## PdNiSi (F-43m, No. 216)
PBE results
density of states N(E) averaged over approximately EF ± 0.2 eV: 0.607 states/eV per atom
mean Fermi speed: 6.699 10⁵ m/s

## NiN6H12O4 (C2/m, No. 12)
LDA results
remark: doubtful: it includes the strain energy of another functional's geometry
ΔHf: -0.75 eV/atom

## HfW2TiO8 (Pm, No. 6), under uniaxial strain of -3% in the [010] direction
PBEsol results
theoretical energy band gap: 0.00 eV

## IrCo3 (Cmmm), +3% biaxial strain in the (001) plane, other dimensions held
PBEsol results
mean nearest-neighbour (NN) spacing: 2.561 Å
shortest bond length from Ir to its first coordination sphere: 2.561 Å
longest Ir–X distance (X = first-shell neighbor): 2.608 Å

## AgPbAs (P42/mmc)
SevenNet-l3i5 (machine-learned potential) results
mean atomic volume: 29.1 Å³/atom

## Hf4Ni7Ge6 (Im-3m, No. 229)
MACE-MPA-0 (machine-learned potential) results
ΔHf: -0.61 eV/atom

## MnFe4Co2 (Fmm2, No. 42), under biaxial strain of +1.6% in the (001) plane
LDA results
net magnetic moment μ: 1.99 μ_B/atom

## SiGe3 (P-6m2), +2% uniaxial strain along [1-100]
SCAN results
E_strain: 3.956 meV atom⁻¹
uniaxial tensile stress (negative in compression): 2.910 GPa

## lead zirconate titanate 50/50 (Pb2ZrTiO6) (P4/mmm, No. 123)
PBE results
mass per unit volume: 7.903 g/cc
mean nearest-neighbour (NN) spacing: 2.163 Å
length of lattice vector a: 4.101 Å
unit-cell edge length c: 8.115 Å
mean distance d_avg of the 12 nearest atoms from the Pb site: 2.890 Å

## β-cobalt metal
PBE+SOC results
density of states N(E) averaged over approximately EF ± 0.2 eV: 1.133 states/eV per atom
mean Fermi speed: 3.726 10⁵ m/s
maximum spin magnetic moment on a single atom: 1.700 Bohr magnetons
experimental value: Co (cubic close-packed (fcc), nanocrystalline, Fm-3m): ordered moment = 1.8 μB (film, 21.6 nm, for Co, 300 K, SQUID magnetometry)

## NbW3S8 (P-6m2, No. 187), under biaxial strain of -3% in the (0001) plane, other dimensions fixed
PBE+D3(BJ) results
density of states N(E) averaged over approximately EF ± 0.4 eV: 0.194 states/eV per atom
E_strain: 31.10 meV atom⁻¹
average in-plane normal stress (+ tensile, − compressive): -9.812 GPa

## Cs2CuAlI6 (P4/mmm, No. 123)
PBEsol results
theoretical energy band gap: 0.00 eV

## Cd2SnS2Se (Imm2, No. 44)
PBEsol results
mass per unit volume: 6.153 g/cc
mean nearest-neighbour (NN) spacing: 2.744 Å
length of lattice vector a: 3.957 Å
lattice constant b: 5.630 Å
unit-cell edge length c: 11.79 Å
mean distance d_avg of the 6 nearest atoms from the Cd site: 2.774 Å

## manganese metagermanate ilmenite
r2SCAN+rVV10 results
theoretical energy band gap: 1.74 eV

## Mg2GeSiO6 (Cc, No. 9), under biaxial strain of +2.4% in the (010) plane
PBEsol results
theoretical direct band gap: 3.375 eV

## Pb2FeNbO6 (P4/mmm), -0.8% uniaxial strain along [001]
LDA results
density of states N(E) averaged over approximately EF ± 0.2 eV: 0.337 states/eV per atom
spin polarization around the Fermi energy: -48.98 %
maximum spin magnetic moment on a single atom: 2.699 Bohr magnetons
experimental value: unstrained PbFe0.5Nb0.5O3 (alloy, rhombohedral perovskite, R3): ordered moment = 0.8 μB (polycrystal, for Fe, 77 K, neutron diffraction)